Computed values

Formula  Space group  System  Theory  Remark  Result  experimental value
gamma-TiAl  P4/mmm  Si substituting for Ti, 1 in 16  r2SCAN+SOC  -  substitution energy 0.3 eV  -
Ta2PdS6  C2/m  -  r2SCAN+D3(BJ)  -  volume 19 Å³ per atom  volume = 19.25 Å³/atom (diffraction)
trigonal Sr₂RuGa₆  P3̄  point defect In_Ga, 1 out of 18  PET-OMat-S (machine-learned potential)  -  substitution energy 0.3 eV  -
hexagonal VGe₂  P6₂22  (112̄0) surface, 8.7 Å thick layer  hybrid DFT (HSE06)  doubtful  density of states within about 0.2 eV of the Fermi level 0.272 states/eV per atom  -
CaLaPd2As2  P-3m1  (11-20) surface, 8.6 Å film  DFT (PBEsol)  -  surface energy 1.3 J/m²  -
orthorhombic BaSrNiO₄  Cmcm  -  r2SCAN-L  -  net magnetic moment 0.1 μB per atom  -
monoclinic In₂GaAlP₄  Pm  neutral point defect V_In (site 2 of 4), 32-atom simulation cell, with respect to the elemental phases  r2SCAN+D4  -  formation energy 4.6 eV  -
tetragonal La₂YSb₂  P4/mbm  (101) surface, 7.7 Å thick layer  optPBE-vdW  doubtful: it includes the strain energy of another functional's geometry  surface energy 1.2 J/m²  -
CaTlSbCl6  P312  -  DFT (PBEsol)  -  volume 32 Å³ per atom  -
tetragonal Ag₅Ga₄  I4/mmm  (110) surface, 21.0 Å thick layer  hybrid DFT (HSE06)  doubtful: the cells may differ in a second way, such as a distortion that only some of them made, so their differences needn't come from the stated change  work function 4.2 eV  -
Ba2Pd3AgSb4  P-4m2  neutral Ag interstitial, 30-atom cell  r2SCAN+SOC  -  density of states within about 0.4 eV of the Fermi level 0.399 states/eV per atom  -
K2PtCl6-type K₂TiCl₆  -  (111) surface, 22.5 Å thick layer  r2SCAN+rVV10  -  ionization potential 7.0 eV  -
monoclinic Pd₄Au₃In₂  C2/m  neutral point defect V_In, simulation box of 36 atoms  DFT (r2SCAN)  doubtful  density of states within about 0.4 eV of the Fermi level 0.366 states/eV per atom  -
Cd4ZnO5  R3m  Cu substituting for Zn, 1 in 4  DFT (r2SCAN)  -  net spin moment of the cell 1.031 μB; largest spin moment on one atom 0.651 μB  -
tetragonal NiAgCu₂  I4/mmm  (100) surface, 5.6 Å thick layer  WC  -  work function 4.6 eV  -
orthorhombic Y₃GeC  Cmcm  -  DFT (r2SCAN)  -  formation energy -0.7 eV per atom  -